| crystal | symmetry | system | measured | method | volume per atom [Å3/atom] |
|---|---|---|---|---|---|
| CS2 | #64 | under 0.5 GPa pressure | - | rVV10 | 23.6 |
| Co2LaB2 | #139 | uniaxial [001] strain of -1.5% | - | r2SCAN | 13.0 |
| TiCe2O6 | #164 | - | - | r2SCAN+rVV10 | 11.9 |
| Ca4Sb2S | #122 | under biaxial strain of -0.5% in the (001) plane | - | HSE06 | 28.3 |
| TiNb2Pb3O9 | #164 | - | - | PBEsol | 12.8 |
| CuNiSrSi | #186 | uniaxial [11-20] strain of -0.8% | - | r2SCAN | 18.8 |
| Li2Ta2SeO3 | P3m1 | - | - | PBEsol | 11.5 |
| InB3P3As | #8 | - | - | PBEsol | 15.2 |
| U2Zr | P6/mmm | - | - | LAK | 21.8 |
| Hg4SSeTe2 | I-4 | +1.6% biaxial strain in the (100) plane | - | MACE-MPA-0 (machine-learned potential) | 33.3 |
| VRuLaSi2 | #119 | - | - | PET-OMat-S (machine-learned potential) | 18.0 |
| CuAu3 | #59 | - | CuAu3 (Pm-3m): volume = 15.76 Å³/atom (diffraction) | PBEsol | 15.7 |